Calculated properties

crystal	symmetry	system	functional	remark	result	experiment
ordered Ca2NCl0.5I0.5	P-6m2	-	DFT-r2SCAN	-	calculated band gap 2.78 eV	-
rutile SnO2	P42/mnm	[001] axis strained uniaxially by -3%	rigid-ion Morse (force field)	without LO-TO splitting	highest zone-center phonon 865 cm-1	unstrained SnO2 (rutile, P42/mnm): highest zone-centre phonon = 779.2 cm⁻¹ (powder, Raman)
SrOs2O6	P-31m	-	DFT-PBEsol	doubtful: differences from other cells or methods may come from unequal k-meshes, smearings or other settings	lowest optical phonon at the zone centre (negative if imaginary) 103.1 cm⁻¹	-
La2CoRh2Ni	C2/m	-0.8% uniaxial strain along [010]	MACE-MPA-0 (machine-learned potential)	-	volume 17.9 Å³/atom	-
PdAu3	Pmm2	-	r2SCAN+rVV10+SOC	-	density of states within about 0.2 eV of the Fermi level 0.320 states/eV per atom; mean Fermi velocity 9.161 10⁵ m/s	-
ordered In1.25Ga0.25Al0.5O3	P1	+1% (100) biaxial strain	DFT-r2SCAN	-	lowest optical phonon at the zone centre (negative if imaginary) 108.6 cm⁻¹; mean electronic relative permittivity 3.985; long-wavelength refractive index (mean over directions) 1.996	-
Ag2MgGeS4	I-42m	-	PET-OMAD-S (machine-learned potential)	-	bulk modulus 63 GPa	-
Cu2V	Cmcm	-	WC	-	calculated band gap 0.00 eV	-
AlRhPd2	P4/mmm	-	r2SCAN+rVV10	-	calculated band gap 0.00 eV	-
Mn2SrAs2	P-3m1	-	DFT-HSE06	not the ground state; doubtful: it relaxed to a cell whose proportions differ from the given one's by over 8%	largest spin moment on one atom 4.605 μB	Mn2SrAs2 (trigonal CaAl2Si2-type, P-3m1): ordered moment = 3.6 μB (for Mn, neutron diffraction)
Rb2PI5	I4mm	-	PBEsol+D3(BJ)	-	volume 39.5 Å³/atom	-
ZnNi4La	Cmmm	constrained to the LaPd4Zn lattice	SCAN+rVV10	-	calculated band gap 0.00 eV	-